Simulation summary

TbScNb2O8 (C2)
functional: PBEsol
average volume per atom: 12 Å³ per atom

OsReO₆ (P4/mmm)
functional: PBEsol
average volume per atom: 13 Å³ per atom

CaCl2 (P42/mnm)
functional: HSE06
average volume per atom: 29 Å³ per atom
experiment: CaCl2 (Pnnm): volume 28.09 Å³/atom (diffraction)

ε-TiH₂
functional: r2SCAN
average volume per atom: 7 Å³ per atom
experiment: volume 7.25 Å³/atom (diffraction)

langasite-type La₃Ga₅SnO₁₄
functional: r2SCAN
average volume per atom: 13 Å³ per atom
experiment: volume 13.19 Å³/atom (diffraction)

rhombohedral perovskite HgTiO₃ (R3c)
functional: r2SCAN
average volume per atom: 12 Å³ per atom

dolomite-type BaTi(BO₃)₂ (R3̄)
functional: r2SCAN+rVV10
average volume per atom: 12 Å³ per atom
experiment: volume 11.92 Å³/atom (diffraction)

Zr3NbAsTe3 (P-6m2)
functional: r2SCAN
average volume per atom: 23 Å³ per atom

Ti2InC (P63/mmc)
functional: r2SCAN
average volume per atom: 15 Å³ per atom

KPd₂Si₂ (I4/mmm)
functional: PBE
average volume per atom: 19 Å³ per atom

LiSCN (Cmcm)
functional: r2SCAN+rVV10
average volume per atom: 17 Å³ per atom

CsInH₄ (I4₁/amd)
functional: r2SCAN+rVV10
average volume per atom: 20 Å³ per atom

TiFeRu₂ (Fm3̄m)
functional: r2SCAN
average volume per atom: 14 Å³ per atom

TlNbOF₄ (Ama2)
functional: r2SCAN+rVV10
average volume per atom: 16 Å³ per atom

LaLuSe3 (Cmcm)
functional: r2SCAN+rVV10
average volume per atom: 26 Å³ per atom

LaRu₄Ir₄Ga₈ (I4/mmm)
functional: r2SCAN
average volume per atom: 15 Å³ per atom

MoSe₂ (Pnnm)
functional: r2SCAN+rVV10
average volume per atom: 19 Å³ per atom

K₂Pd₃IrTe₄ (P4̄m2)
functional: r2SCAN
average volume per atom: 26 Å³ per atom

Cs₂LiPS₄ (Cmc2₁)
functional: r2SCAN
average volume per atom: 29 Å³ per atom

Ti2CuH3 (P4/nmm)
functional: r2SCAN
average volume per atom: 9 Å³ per atom

ScHCl (R3̄m)
functional: r2SCAN+rVV10
average volume per atom: 15 Å³ per atom

BaAg₂Te₂ (Pnma)
functional: r2SCAN+rVV10
average volume per atom: 30 Å³ per atom

ScPd₂Ga (Fm3̄m)
functional: r2SCAN+rVV10
average volume per atom: 16 Å³ per atom
experiment: volume 15.97 Å³/atom (diffraction)

Ca₂Pt₇AlP₃ (I4̄m2)
functional: r2SCAN
average volume per atom: 17 Å³ per atom

ThPtSb (F4̄3m)
functional: r2SCAN
average volume per atom: 26 Å³ per atom

BaAuAs (P6₃/mmc)
functional: r2SCAN+rVV10
average volume per atom: 27 Å³ per atom

Rb2LiYCl6 (Fm-3m)
functional: r2SCAN+rVV10
average volume per atom: 27 Å³ per atom

RbNaSiO₃ (P2₁)
functional: r2SCAN
average volume per atom: 15 Å³ per atom

KCuO₂ (Cmcm)
functional: r2SCAN
average volume per atom: 17 Å³ per atom
experiment: volume 17.33 Å³/atom (diffraction)

GaSeBr (Pmn2₁)
functional: HSE06+D3
average volume per atom: 27 Å³ per atom

In3TaSe2 (P-6m2)
functional: r2SCAN+rVV10
average volume per atom: 24 Å³ per atom

CrSeI (F-43m)
functional: r2SCAN+rVV10
average volume per atom: 27 Å³ per atom